Bi4P6Se18 (space group P-1, No. 2) by r2SCAN+rVV10 → ΔHf -0.2 eV/atom
brunogeierite (iron(II) orthogermanate) by r2SCANh → ΔHf -1.7 eV/atom
Zr3S (space group Cmcm, No. 63) by DFT (r2SCAN) → ΔHf -0.9 eV/atom
Si3As2O9 (space group P63/m, No. 176) by DFT (r2SCAN) → ΔHf -2.4 eV/atom
AgZnInTe3 (space group I-42d) by hybrid DFT (HSE06) → ΔHf -0.5 eV/atom
perovskite calcium zirconium sulfide (space group Pnma, No. 62) by r2SCAN+rVV10 → ΔHf -2.1 eV/atom
InP3O9 (indium metaphosphate) (space group P-1, No. 2) by hybrid DFT (HSE06) → ΔHf -2.2 eV/atom
SnPtSr (space group Pnma, No. 62) by r2SCAN+rVV10 → ΔHf -0.9 eV/atom
RbPO3 (rubidium polyphosphate) (space group Pna21, No. 33) by HSE06+D3 → ΔHf -2.4 eV/atom; vs experiment: RbPO3 (P21/c): formation enthalpy -1237 kJ/mol (298.15 K, National Bureau of Standards evaluation of decomposition pressures)
PtIr2W2B5 (space group Imm2, No. 44) by DFT (r2SCAN) → ΔHf -0.3 eV/atom
BeZnTe2 (space group P-4m2, No. 115) by r2SCAN+rVV10 → ΔHf -0.5 eV/atom
Zn3Sb2O8 (space group P21/c, No. 14) by r2SCAN+rVV10 → ΔHf -1.5 eV/atom
VZrO4 (space group P2/c, No. 13) by r2SCAN+U → ΔHf -3.1 eV/atom
Al2SrSiO3N2 (space group P212121, No. 19) by hybrid DFT (HSE06) → ΔHf -2.4 eV/atom
ZnPt5Mn2 (space group P4/mmm, No. 123) by DFT (r2SCAN) → ΔHf -0.6 eV/atom
Ga6TiLi (space group P4/mmm, No. 123) by DFT (r2SCAN) → ΔHf -0.3 eV/atom